Simulation summary

According to PET-MAD-S 1.6 (machine-learned potential), Sb4SeTe5 [C2/m] has an average volume per atom of 33 Å³/atom.
At the GFN1-xTB (tight binding) level, ordered AgBr<sub>0.5</sub>Cl<sub>0.5</sub> [P-4m2] shows an average volume per atom of 30 Å³/atom.
According to DFT-PBEsol, antifluorite Mg2Ge [Fm-3m] has an average volume per atom of 21 Å³/atom.
At the DFT-PBEsol level, CoNiPd [P3m1] shows an average volume per atom of 12 Å³/atom.
According to r2SCAN+rVV10, Mo<sub>2</sub>NbW [Cmm2] has an average volume per atom of 16 Å³/atom.
According to DFT-PBEsol, CaIn<sub>4</sub>La<sub>3</sub> [I4mm] has an average volume per atom of 29 Å³/atom.
At the DFT (r2SCAN) level, O<sub>6</sub>Sr<sub>2</sub>TiZr [P4/mmm] shows an average volume per atom of 13 Å³/atom.
According to PET-OMAD-S+D3(BJ) (machine-learned potential), BiSbSeTe<sub>2</sub> [R3m] has an average volume per atom of 29 Å³/atom.
According to DFT (r2SCAN), cubic AlP has an average volume per atom of 21 Å³/atom.
At the DFT-PBEsol level, Sb2SeSI2 [Pmn21] shows an average volume per atom of 33 Å³/atom.
According to DFT (r2SCAN), NbO<sub>4</sub>Ti [Cmmm] has an average volume per atom of 11 Å³/atom.
According to DFT-PBEsol, ordered Cd<sub>0.5</sub>Zn<sub>0.5</sub>O [P3m1] has an average volume per atom of 14 Å³/atom.
At the DFT-PBEsol level, In4AlGaSb6 [Pm] shows an average volume per atom of 33 Å³/atom.
According to vdW-DF-C09, face-centered cubic Cd has an average volume per atom of 21 Å³/atom. When Cd (P63/mmc) is measured, the volume is 21.59 Å³/atom (diffraction).
At the EAM (force field) level, Co<sub>2</sub>FePd<sub>3</sub> [Cm] shows an average volume per atom of 13 Å³/atom.
According to PET-OMAD-S (machine-learned potential), ordered CdSe<sub>0.4</sub>Te<sub>0.6</sub> [I-4m2] has an average volume per atom of 32 Å³/atom.